First-principles data

crystal & symmetry & case & theory & result & measured \\
\hline
trigonal F₁₂GaRb₄V & No. 164 & -3% [0001] uniaxial strain & PBEsol & lattice parameter a 5.934 angstrom; crystallographic density Dx 3.805 g/cm^3; mean nearest-neighbor separation 2.047 angstrom; minimum distance from Rb to its nearest neighbors 2.671 angstrom; maximum first-shell bond length around rubidium 2.971 angstrom; average lateral strain 0.356 % & - \\
LaInSb & I41md & at 0.5 GPa & PBE & lattice parameter a 4.334 angstrom; unit-cell parameter c 19.96 angstrom; crystallographic density Dx 6.652 g/cm^3; mean nearest-neighbor separation 3.053 angstrom; minimum distance from In to its nearest neighbors 2.919 angstrom; maximum first-shell bond length around indium 3.034 angstrom & - \\
LiNiOS & R3m & - & PBEsol & lattice parameter a 3.041 angstrom; unit-cell parameter c 16.48 angstrom; crystallographic density Dx 4.291 g/cm^3; mean nearest-neighbor separation 2.054 angstrom; minimum distance from Ni to its nearest neighbors 2.075 angstrom; maximum first-shell bond length around nickel 2.183 angstrom & - \\
tetragonal Co₃Fe₃Ga₂Rh₂ & No. 99 & - & PBE & lattice parameter a 2.930 angstrom; unit-cell parameter c 14.58 angstrom; crystallographic density Dx 9.146 g/cm^3; mean nearest-neighbor separation 2.506 angstrom & - \\
tetragonal HfNbO₄ & No. 115 & external pressure of 5 GPa & PBEsol & lattice parameter a 3.521 angstrom; unit-cell parameter c 4.986 angstrom; crystallographic density Dx 9.010 g/cm^3; mean nearest-neighbor separation 2.044 angstrom; minimum distance from Hf to its nearest neighbors 2.054 angstrom; maximum first-shell bond length around hafnium 2.297 angstrom & - \\
orthorhombic O₃SeZn & No. 61 & +2.25% [100] uniaxial strain & PBEsol & lattice parameter a 6.334 angstrom; lattice parameter b 11.85 angstrom; unit-cell parameter c 7.247 angstrom; crystallographic density Dx 4.696 g/cm^3; mean nearest-neighbor separation 1.778 angstrom; minimum distance from Se to its nearest neighbors 1.715 angstrom & O3SeZn (Pbca): a = 6.225, b = 11.976, c = 7.188 Å (diffraction, on the paper's own axes); unstrained O3SeZn (β): density 4.71 g/cm³ \\
trigonal Cd₂HgS₃ & No. 156 & - & PBE & lattice parameter a 4.213 angstrom; unit-cell parameter c 10.30 angstrom; crystallographic density Dx 5.469 g/cm^3; mean nearest-neighbor separation 2.575 angstrom; minimum distance from Cd to its nearest neighbors 2.571 angstrom; maximum first-shell bond length around cadmium 2.574 angstrom & - \\
SrTe₆Zr & - & 2D form & PBEsol & lattice parameter a 4.295 angstrom; mean nearest-neighbor separation 3.064 angstrom; distance between the outermost atomic planes 9.159 angstrom; minimum distance from Zr to its nearest neighbors 2.945 angstrom; maximum first-shell bond length around zirconium 3.178 angstrom & - \\
CsCl-type AlNi & - & external pressure of 8 GPa & PBEsol & lattice parameter a 2.823 angstrom; crystallographic density Dx 6.326 g/cm^3; mean nearest-neighbor separation 2.444 angstrom; minimum distance from Ni to its nearest neighbors 2.444 angstrom; maximum first-shell bond length around nickel 2.444 angstrom; relative change in volume ΔV/V0 -4.138 % & AlNi (B2, Pm-3m) at ambient pressure: a = 2.88 Å (kappa-iii precipitate in cast nickel-aluminium bronze); AlNi (Pm-3m) at ambient pressure: density 5.9 g/cm³ (298 K) \\
orthorhombic MoNiPt & No. 44 & +2% [001] uniaxial strain & PBEsol & lattice parameter a 2.697 angstrom; lattice parameter b 3.708 angstrom; unit-cell parameter c 8.142 angstrom; crystallographic density Dx 14.27 g/cm^3; mean nearest-neighbor separation 2.627 angstrom; minimum distance from Pt to its nearest neighbors 2.643 angstrom & - \\
Ba3Ti2ZrO9 & Cmmm & - & r2SCAN & lattice parameter a 5.741 angstrom; lattice parameter b 17.22 angstrom; unit-cell parameter c 4.089 angstrom; crystallographic density Dx 6.105 g/cm^3; mean nearest-neighbor separation 2.159 angstrom; minimum distance from Ti to its nearest neighbors 1.962 angstrom & - \\
rhombohedral CdMg₂O₈Zn₅ & No. 160 & biaxially strained by -0.75% in the (0001) plane & PBE & lattice parameter a 3.272 angstrom; unit-cell parameter c 65.68 angstrom; crystallographic density Dx 5.038 g/cm^3; mean nearest-neighbor separation 1.999 angstrom; minimum distance from Mg to its nearest neighbors 1.984 angstrom; maximum first-shell bond length around magnesium 2.005 angstrom & - \\